DFT results

PBEsol0 gives zirconia (ZrO2) (space group #29) a calculated band gap of 6.2 eV. As measured, ZrO2 (phase not stated) has a band gap of 5.8 eV.

GGA-PBE gives TiTaNbN3 (space group Imm2) (+3.6% biaxial strain in the (010) plane) a calculated band gap of 0.0 eV.

LDA predicts that ZnSnO2 (space group #99) (remark: doubtful: it includes the strain energy of another functional's geometry) has a formation energy of -1.3 eV/atom.

MACE-MPA-0 (machine-learned potential) predicts that HfZr2Se6 (space group #164) (remark: doubtful: it relaxed to a cell whose proportions differ from the given one's by over 8%) has a volume of 24 Å³/atom.

GGA-PBEsol predicts that ZnRhP2 (space group R3m) has a volume of 18 Å³/atom.

r²SCAN gives lithium barium fluoride (LiBaF3) (space group #221) a calculated smallest direct gap of 7.320 eV. Measurements on it find an optical gap of 10.08 eV (single crystal, VUV absorption edge).

LDA gives Mg3Y2As4 (space group #215) ((001) in-plane biaxial strain of +0.75%) an electron effective mass of 0.40 m_e.

MACE-MPA-0 (machine-learned potential) predicts that VMoN2 (space group P63/mmc) (+1.6% biaxial strain in the (0001) plane, other dimensions held) has an energy relative to the unstrained cell of 11.46 meV/atom and a mean in-plane stress, positive in tension of 11.67 GPa.

SCAN predicts that ordered Cd0.25Zn0.75O (space group #156) has a calculated band gap of 0.5 eV. When Cd0.25Zn0.75O (alloy, P63mc) is measured, the band gap is 2.46 eV (film, near-band-edge luminescence).

GGA-PBEsol gives 10H-silicon carbide (space group #156) ((0001) in-plane biaxial strain of +1.2%) a lowest optical phonon at the zone centre (negative if imaginary) of 89.66 cm⁻¹ and a mean electronic relative permittivity of 7.244. In the lab, unstrained SiC (α) shows an electronic permittivity of 6.7 (from n squared).

GGA-PBE gives In2AlPSb2 (space group C2/m) (at 2 GPa) a calculated band gap of 0.0 eV.

GGA-PBEsol gives ordered ZnS0.8Se0.2 (space group #119) a density of 4.485 g/cm³, a mean distance to the nearest neighbour of 2.333 Å, a lattice constant a of 3.826 Å, a lattice constant c of 27.02 Å and a mean distance from the Zn site to its 4 nearest neighbours of 2.342 Å.